r²SCAN predicts that In$_{2}$PN (space group P3m1) has a volume of 20.3 Å³/atom.
GAM gives In2PAs (space group P21/m) a volume of 29.3 Å³/atom.
PBEsol predicts that Pb$_{3}$O$_{4}$ (space group Pbam) (+1.5% uniaxial deformation along [010]) has a volume of 16.8 Å³/atom. In experiments on unstrained Pb3O4 (P42/mbc), the volume is 18.20 Å³/atom (293 K, diffraction).
SCAN predicts that CaSnS$_{2}$ (space group P4/mmm) has a volume of 23.8 Å³/atom.
PET-OMAD-S (machine-learned potential) gives GeSiO$_{4}$ (space group Cmmm) (at a pressure of 16 GPa) a volume of 8.2 Å³/atom.
HSE06 predicts that Cd$_{2}$ZnO$_{3}$ (space group Cc) (at a pressure of 2.5 GPa) has a volume of 14.4 Å³/atom.
r2SCAN+rVV10 gives Sr$_{2}$RuGa (space group R3m) (biaxially strained by -1.5% in the (0001) plane) a volume of 31.7 Å³/atom.
HSE06 gives fluorite TiO2 (space group Fm-3m) a volume of 9.1 Å³/atom. Experiment gives TiO2 (P42/mnm) a volume of 10.38 Å³/atom (diffraction).
rVV10 predicts that Nb$_{2}$Ni (space group I4/mcm) has a volume of 16.0 Å³/atom.
r²SCAN predicts that Si$_{3}$C (space group P3m1) (at a pressure of 15 GPa) has a volume of 13.0 Å³/atom.
rMS-RPBEl gives rock-salt GaTe (space group Fm-3m) a volume of 25.1 Å³/atom. As measured, GaTe (C2/m) has a volume of 29.94 Å³/atom (diffraction).
MS1 gives Ga$_{4}$As$_{2}$PSb (space group I$\bar{4}$) a volume of 23.7 Å³/atom.
PBEsol predicts that Ge$_{2}$Sn$_{5}$Si (space group Cmm2) (biaxially strained by -1.5% in the (001) plane) has a volume of 31.0 Å³/atom.
PBEsol gives AgCuIn$_{2}$Se$_{4}$ (space group I$\bar{4}$) (at a pressure of 4 GPa) a volume of 24.2 Å³/atom.
HISS predicts that BaAg$_{2}$SiSe$_{4}$ (space group I$\bar{4}$2m) (biaxially strained by +1% in the (001) plane) has a volume of 26.5 Å³/atom.
BEEF-vdW predicts that RbNaZnS$_{2}$ (space group C2/c) has a volume of 26.5 Å³/atom.
PET-MAD-S 1.6 (machine-learned potential) gives Cs2PoI6 (space group I4/m) (remark: doubtful) a volume of 47.4 Å³/atom. When Cs2PoI6 (Fm-3m) is measured, the volume is 45.52 Å³/atom (diffraction).
SevenNet-l3i5 (machine-learned potential) predicts that Mg3Mo2WRh6 (space group Cmmm) has a volume of 15.3 Å³/atom.
r2SCAN+rVV10 predicts that Y$_{2}$Co$_{4}$AlGa$_{3}$ (space group Amm2) has a volume of 15.8 Å³/atom.
r²SCAN gives TiS (space group P63/mmc) (-1.6% biaxial strain in the (10-10) plane) a volume of 14.6 Å³/atom. Measurements on unstrained TiS (P63/mmc) find a volume of 15.18 Å³/atom (diffraction).
r²SCAN predicts that MoN (space group P63/mmc) (-1.2% biaxial strain in the (10-10) plane) has a volume of 9.8 Å³/atom. As measured, unstrained MoN (P63mc) has a volume of 10.01 Å³/atom (diffraction).
LDA gives Sr$_{6}$HfO$_{8}$ (space group Fm$\bar{3}$m) a volume of 16.5 Å³/atom.
SevenNet-l3i5 (machine-learned potential) predicts that BaO$_{2}$ (space group Cmcm) (-2.4% uniaxial deformation along [010]) has a volume of 21.5 Å³/atom. When unstrained BaO2 (I4/mmm) is measured, the volume is 16.33 Å³/atom (diffraction).
PBEsol predicts that half-Heusler LiZnAs (space group F-43m) (at 6 GPa) has a volume of 15.6 Å³/atom.
r²SCAN gives Ta$_{3}$V$_{2}$CN$_{4}$ (space group P$\bar{6}$m2) a volume of 10.1 Å³/atom.
PBEsol gives Pb$_{4}$SSe$_{2}$Te (space group R3m) (biaxially strained by +3% in the (11$\bar{2}$0) plane) a volume of 29.9 Å³/atom.
HSE06 gives Sr$_{2}$CaPt$_{3}$Si$_{6}$ (space group C2/m) a volume of 20.1 Å³/atom.
SCAN+rVV10 gives tetragonal PbTiO$_{3}$ (space group P4mm) (biaxially strained by +4.5% in the (110) plane) a volume of 13.5 Å³/atom. When unstrained PbTiO3 (P4mm) is measured, the volume is 12.68 Å³/atom (298 K, diffraction).
PBEsol predicts that Ga$_{2}$AsP (space group Cmmm) has a volume of 22.5 Å³/atom.
r2SCANh predicts that Ga2AlIn2Sb5 (space group R3m) has a volume of 31.2 Å³/atom.
LDA gives SrInGeH (space group P3m1) a volume of 20.2 Å³/atom.
r2SCAN+rVV10 predicts that K2CaPbO4 (space group P2/m) has a volume of 15.5 Å³/atom.